Calculated properties

GGA-PBE predicts that a cadmium dopant on an aluminum site (Cd_Al) in orthorhombic AlZrB4 (#47) (25% cadmium, +1% biaxial epitaxial strain on (001), i.e. {10-10} referred to the hexagonal parent cell) has a lattice constant a of 3.143 Å, a lattice constant b of 3.458 Å, a lattice constant c of 5.344 Å, a mean distance from the doped site to its 12 nearest neighbours of 2.553 Å and a change in volume per atom of 0.849 %.

HSE gives trigonal SiC (#156) a computed smallest direct gap of 3.223 eV. In the lab, SiC (cubic, F-43m) shows a smallest direct gap of 6.0 eV (300 K).

r2SCAN+D3(BJ) predicts that Sn3GeSe8 (P2/m) has a volume of 25 Å³ per atom.

LDA gives Sn substituting for Ti in rock-salt TiN (Fm-3m) (1 in 16) a density of states within about 0.4 eV of the Fermi level of 0.385 states/eV per atom.

vdW-DF-C09 gives a neutral iridium vacancy defect (Vac_Ir) in hexagonal CuIr (#187) (Ir-rich environment, 36 atoms per supercell) (remark: doubtful: it includes the strain energy of another functional's geometry) a formation energy of 2.1 eV.

GGA-PBEsol gives hexagonal TiSe (#194) a volume of 16 Å³ per atom. In the lab, it shows a volume of 17.06 Å³/atom (diffraction).

TASK predicts that Cu substituting for Mg (next to 2 As and 3 Br) in Mg4AsBr3Cl2 (P-62m) (25% Cu) has a computed gap between filled and empty levels of 0.000 eV.

PBE+D3(BJ) predicts that trigonal Hf4SeS3Te4 (#156) has a computed band gap of 0.0 eV.